Simulation summary

vdW-DF2 predicts that CuLiS$_{2}$ [Pnnm, orthorhombic] has a calculated smallest valence-to-conduction band gap at the same k-point of 0.743 eV.
LDA gives double perovskite Ba$_{2}$MgTeO$_{6}$ a calculated smallest valence-to-conduction band gap at the same k-point of 1.687 eV.
B3PW91 gives SnPbP$_{2}$ [P3m1, trigonal] a calculated smallest valence-to-conduction band gap at the same k-point of 1.751 eV.
GFN1-xTB (tight binding) predicts that Mo$_{2}$WS$_{6}$ [Cm, monoclinic] (ε_[010] = -1.5%, uniaxial) has a calculated smallest valence-to-conduction band gap at the same k-point of 1.700 eV.
GW (G0W0@LDA) predicts that cubic perovskite cesium lead bromide (+5.4% [001]/[110] shear strain) has a calculated smallest valence-to-conduction band gap at the same k-point of 2.394 eV.
HSE06@PBE predicts that Ag$_{3}$SBr (silver sulfide bromide) [R3, rhombohedral] (lattice parameters set to Ag$_{3}$SI values) has a calculated smallest valence-to-conduction band gap at the same k-point of 1.880 eV.
GW (G0W0@PBE) gives rock-salt NaCl [Fm-3m] a calculated smallest valence-to-conduction band gap at the same k-point of 7.957 eV. In the lab, NaCl (Fm-3m) shows a band gap of 8.5 eV.
HSE06@PBE predicts that a two-dimensional (2D) nanosheet of BiSbTe$_{3}$ has a calculated smallest valence-to-conduction band gap at the same k-point of 1.450 eV.